Calculated properties

According to HSE06@PBE, a 2D form of orthorhombic ordered Zr<sub>0.75</sub>Hf<sub>0.25</sub>Se<sub>2</sub> (Pmm2) (layer number N = 1) has a calculated smallest direct gap of 1.926 eV.
According to HSE06@PBE, a (11-20) slab of hexagonal Li<sub>3</sub>Sb (P6<sub>3</sub>/mmc) (6.8 Å thick) has a calculated smallest direct gap of 1.415 eV. In experiments on Li3Sb (Fm-3m), the smallest direct gap is 3.1 eV (film, optical).
At the PBE+D3(BJ) level, a sheet of Sb2Te3 (Pnma) (1 layer) shows a calculated smallest direct gap of 0.831 eV.
At the r2SCAN level, a (100) slab of tetragonal ordered In<sub>0.8</sub>Al<sub>0.2</sub>As (I-4m2) (8.5 Å thick) shows a calculated smallest direct gap of 1.311 eV.
According to r2SCAN+D4, B3 BeTe has a calculated smallest direct gap of 4.028 eV. In experiments on it, the smallest direct gap is 4.1 eV (298 K).
According to HSE06, a (11-20) slab of rhombohedral ordered AlP<sub>0.5</sub>As<sub>0.5</sub> (R3m) (7.9 Å thick) has a calculated smallest direct gap of 2.254 eV.
According to r2SCAN, a (11-20) slab of hexagonal BaS (P6<sub>3</sub>/mmc) (10.9 Å thick) has a calculated smallest direct gap of 2.174 eV. In experiments on bulk BaS (NaCl type, Fm-3m), the smallest direct gap is 3.94 eV (single crystal, 2 K, direct gap at X point).
At the PBEsol level, a (100) slab of tetragonal Mg<sub>3</sub>F<sub>2</sub>Br<sub>4</sub> (I4/mmm) (7.7 Å thick) shows a calculated smallest direct gap of 3.912 eV.
At the HSE06 level, the (10-10) surface of wurtzite BP (P63mc) (5.5 Å film) shows a calculated smallest direct gap of 2.538 eV. In experiments on BP (F-43m), the smallest direct gap is 4.25 eV (film, photo- and electroreflectance).
At the HSE03 level, a (11-20) slab of wurtzite CdO (7.3 Å thick) shows a calculated smallest direct gap of 1.720 eV. In the lab, bulk CdO (Fm-3m) shows a smallest direct gap of 2.3 eV (approximate).
At the PBE0+D3(BJ) level, a (11-20) slab of trigonal ordered Cd<sub>0.5</sub>Zn<sub>0.5</sub>S<sub>0.75</sub>Te<sub>0.25</sub> (P3m1) (10.1 Å thick) shows a calculated smallest direct gap of 2.736 eV.
At the r2SCAN+rVV10 level, a sheet of 2H-MoTe2 (P63/mmc) (1 layer) shows a calculated smallest direct gap of 1.168 eV. In experiments on bulk MoTe2 (P63/mmc), the smallest direct gap is 1.06 eV (spectroscopic ellipsometry).